First-principles data

DFT-PBEsol run on FeCu5PtNi (Amm2) finished: mean atomic volume = 11.8 Å^3/atom
PET-OMAD-S (machine-learned potential) run on ordered Hg0.8Zn0.2Te (Cm), neutral vacancy on the Hg sublattice (site 4 of 4), 30-atom supercell, elemental reference states finished: defect formation enthalpy ΔHf = 1.40 eV
HSE06@PBE run on B3PN2, sheet finished: EA = 2.10 eV
DFT-PBEsol run on rock-salt HfN (Fm-3m), (001) surface, 6.7 Å film finished: electron work function = 2.27 eV [expt.: HfN (Fm-3m): work function 3.7 eV]
DFT-PBEsol run on GaAl2 (C2/c), (001) surface, 6.9 Å film finished: calculated energy gap = 0.00 eV
DFT-PBEsol run on In2GaAlSb4 (P3m1), (11-20) surface, 8.9 Å film finished: VBM depth below vacuum = 4.87 eV
DFT-PBEsol run on FeSi-type ruthenium monosilicide (001) surface (P213), slab thickness = 11.8 Å (remark: doubtful: it includes the strain energy of another functional's geometry) finished: γ_surf = 2.43 J m-2
DFT-PBEsol run on Al5GaAs6 (10-10) surface (P31m), slab thickness = 6.1 Å finished: VBM depth below vacuum = 5.46 eV
DFT-PBEsol run on CoIr (P4/mmm) finished: mean atomic volume = 12.2 Å^3/atom
DFT-r2SCAN run on NiCuSb2 (11-20) surface (P-3m1), slab thickness = 8.1 Å finished: electron work function = 4.60 eV
DFT-PBEsol run on ordered WS1.5Se0.5, neutral Se on the S site (site 3 of 3) in a sheet, calculated in a cell of 36 atoms (remark: doubtful) finished: VBM depth below vacuum = 5.34 eV
DFT-r2SCAN run on Ga6Te3SeS2, free-standing 2D crystal (remark: doubtful: the cell and its end members may not have kept one structure) finished: ΔE_mix vs. isostructural 2D Ga2TeSe and 2D Ga2TeS = -1.842 meV atom⁻¹
DFT-PBE run on germanium (001) surface, d_slab = 11.5 Å, hydrogen termination finished: VBM depth below vacuum = 4.69 eV
DFT-PBE run on Al4BSb5 (100) surface (Imm2), slab thickness = 6.3 Å (remark: doubtful: it includes the strain energy of another functional's geometry) finished: γ_surf = 0.58 J m-2
DFT-PBE run on La2YLuO6 (Cm), (010) surface, 3.8 Å film finished: γ_surf = 0.85 J m-2
DFT-PBEsol run on MgAl5 (010) surface (C2/m), slab thickness = 5.8 Å finished: γ_surf = 0.98 J m-2
PBE+D3(BJ) run on ordered W0.5Mo0.5S1.5Se0.5 (Cm), free-standing 2D crystal, 1-layer-thick film (remark: doubtful) finished: EA = 4.03 eV
DFT-PBEsol run on HgS (P63mc) finished: a-axis lattice constant = 4.165 angstrom, cell parameter along the c axis = 20.39 angstrom, crystal density = 7.565 g/cm³, mean NN distance = 2.549 angstrom, minimum distance between any two atoms = 2.549 angstrom [expt.: HgS (alpha, P3121): density 8.1 g/cm³ (298 K)]
DFT (LDA) run on ordered InAs0.5P0.25Sb0.25 (P-42m) finished: bulk modulus = 58 GPa
WC run on TiW4 (R-3m), (0001) surface, 13.8 Å film (remark: doubtful: it includes the strain energy of another functional's geometry) finished: γ_surf = 3.48 J m-2
RPBE run on ordered ZnSe0.75S0.25 (P-43m) finished: calculated energy gap = 1.34 eV
DFT-PBEsol run on LiTi2O4 (I41/amd), neutral interstitial O, calculated in a cell of 28 atoms finished: electronic DOS in a window of about ±0.4 eV centered on the Fermi energy = 0.227 states/eV per atom
DFT (LDA) run on Ti2N2O (010) surface (Cc), slab thickness = 5.1 Å finished: VBM depth below vacuum = 6.28 eV
DFT-PBE run on alpha-cristobalite silica (P41212) finished: highest Gamma-point phonon wavenumber of the calculated cell = 1173 cm-1
rev-vdW-DF2 run on ScGe2SbTe5 (P3m1), neutral vacancy on the Ge sublattice (site 2 of 2), 36-atom supercell, elemental reference states finished: defect formation enthalpy ΔHf = 0.38 eV
DFT-PBE run on Al2AsSb (R3m), (11-20) surface, 10.6 Å film finished: EA = 4.41 eV
LDA (VWN) run on 3R-MoSSe (R3m), sheet, 3 layers finished: calculated energy gap = 0.36 eV [expt.: MoSSe (P3m1): optical gap 1.78 eV (film, 1 layer, 0 K, photoluminescence of the neutral exciton)]
RPBE run on α-Zr (P63/mmc), (0001) surface, 12.8 Å film finished: calculated energy gap = 0.00 eV [expt.: bulk Zr (hexagonal, P63/mmc): band gap 0 eV (a metal, no gap)]
r2SCAN+D3(BJ) run on ordered AlAs0.2Sb0.8 (11-20) surface (R3m), slab thickness = 8.6 Å finished: VBM depth below vacuum = 5.18 eV
DFT-PBE run on Al2InGa3P6 (Cm) finished: calculated energy gap = 0.63 eV
HSE06@PBE run on silicon (110) surface, d_slab = 7.7 Å, hydrogen termination finished: VBM depth below vacuum = 5.12 eV
DFT-PBEsol run on RuWO5 (Amm2), N substituting for O (next to 2 W), 20% N finished: electronic DOS in a window of about ±0.4 eV centered on the Fermi energy = 0.419 states/eV per atom